Measurements on BP (F-43m) find a formation enthalpy of -115 kJ/mol (give or take 0.024, from β-rhombohedral boron and white phosphorus, at 298 K, by fluorine combustion calorimetry). LDA gives BP (P63/mmc, no. 194) a ΔEf of 0.02 eV per atom.

HSE gives NbN (I41md) a calculated lowest direct band-gap energy E_dir of 1.208 eV.

r²SCAN+rVV10 gives K2SbNbO6 (Pm, no. 6) an effective mass of electrons of 0.27 m₀.

PBE+D3 gives MgZnSi2N4 (P21, no. 4) (ε_[100] = -0.8%, uniaxial) (remark: doubtful) a hole effective mass mh* harmonically averaged over directions of 1.283 m₀.

GGA-PBEsol predicts that CsKH2F4 (I422, no. 97) (+2.4% isotropic strain within the (001) plane) has a lattice strain Δd/d0 of the (001) planes of -1.612 %.

PET-MAD-S 1.6 (machine-learned potential) predicts that Hf3Co2Si3 (Cmcm, no. 63) (-1% isotropic strain within the (001) plane) has a strain energy Es of 3.246 meV per atom and a direction-averaged in-plane stress σip (positive for tension) of -3.520 GPa.

GGA-PBEsol gives Ba2ZrSnO6 (P4/mmm, no. 123) (+1.2% isotropic strain within the (110) plane) a softest optical mode frequency at q = 0 (negative if unstable) of 73.43 cm^-1, a mean clamped-ion dielectric constant of 4.719 and a polarization-averaged long-wavelength refractive index of 2.172.

Experimentally, PbTiO3 (macedonite, P4mm) has a formation enthalpy of -1198.7 kJ/mol (298.15 K). GGA-PBE gives cubic perovskite PbTiO3 (optimized from Pm-3m input geometry) a ΔEf of -2.30 eV per atom.

r²SCAN gives Na6PBi (P-6m2, no. 187) (+0.75% isotropic strain within the (0001) plane) a calculated lowest direct band-gap energy E_dir of 0.364 eV.

GGA-PBE predicts that ordered In0.4Al0.6As (R3m, no. 160) has an effective mass of electrons of 0.04 m₀.

GGA-PBE predicts that ordered Al3Si0.5Ge0.5 (P-6m2, no. 187) (ε_[1-100] = +3%, uniaxial) has a calculated band gap of 0.00 eV.

PET-OMat-S (machine-learned potential) gives Sr2NbSnO6 (P4/mmm, no. 123) (under an applied pressure of 6 GPa) an atomic volume of 13.5 Å³/atom.

In the lab, BaZrO3 (Pm-3m) shows a density of 6.232 g/cm³ (perovskite type, X-ray cell volume) and a = 4.19 Å. LDA predicts that cubic BaZrO3 has a density of 6.375 g cm⁻³, a mean nearest-neighbor separation of 2.253 Å, a unit-cell edge length a of 4.161 Å and an average Zr-site bond length (6 nearest neighbors) of 2.080 Å.

PET-OMAD-S (machine-learned potential) gives a two-dimensional (2D) nanosheet of ZrTe2 (ε_biax = +6% in plane) a strain energy Es of 40.01 meV per atom and a mean normal membrane stress (tension positive) of 2.227 N/m.

GGA-PBE predicts that In2GaAlO6 (Cm, no. 8) ((001) plane strained biaxially by +3%, remaining dimensions unchanged) (remark: doubtful) has a hole effective mass mh* harmonically averaged over directions of 2.182 m₀.

SevenNet-0 (machine-learned potential) gives MoC (P63/mmc, no. 194) an atomic volume of 10.5 Å³/atom.

PET-OMat-S (machine-learned potential) gives WGeSiO6 (P2) (remark: without LO-TO splitting) a top zone-centre optical mode of 968 cm^-1.

SevenNet-l3i5 (machine-learned potential) predicts that In3Li5O4 (Pm) (remark: doubtful: it relaxed to a cell whose proportions differ from the given one's by over 8%; without LO-TO splitting) has a top zone-centre optical mode of 703 cm^-1.

GGA-PBEsol predicts that NbSiC2 (P3m1, no. 156) (ε_[11-20] = -2%, uniaxial) has an atomic volume of 11.9 Å³/atom.

GFN1-xTB (tight binding) predicts that B2NP (P-6m2, no. 187) (under an applied pressure of 4.5 GPa) (remark: doubtful: it relaxed to a cell whose proportions differ from the given one's by over 8%) has an atomic volume of 10.7 Å³/atom.

LDA predicts that a sheet of BiScTe3 (remark: doubtful) has an electron affinity of 3.55 eV.

GGA-PBEsol predicts that ordered Sn0.75Si0.25O2 (Immm, no. 71) (+2.25% isotropic strain within the (001) plane) has a unit-cell edge length a of 6.307 Å, a unit-cell parameter b of 6.705 Å, a unit-cell parameter c of 6.505 Å, a density of 6.184 g cm⁻³, a mean nearest-neighbor separation of 1.919 Å and a shortest O–neighbor distance in the first coordination shell of 1.849 Å.

When HfN (cubic, Fm-3m) at ambient pressure is measured, the density is 13.9 g/cm³. GGA-PBEsol predicts that HfN (P63/mmc, no. 194) (under an applied pressure of 10 GPa) has a unit-cell edge length a of 3.086 Å, a unit-cell parameter c of 5.321 Å, a density of 14.57 g cm⁻³, a mean nearest-neighbor separation of 2.223 Å, a shortest Hf–neighbor distance in the first coordination shell of 2.223 Å and a largest Hf–ligand distance in the first coordination shell of 2.223 Å.

MACE-MPA-0 (machine-learned potential) gives TaSbS5 (I4mm, no. 107) (remark: without LO-TO splitting) a top zone-centre optical mode of 443 cm^-1.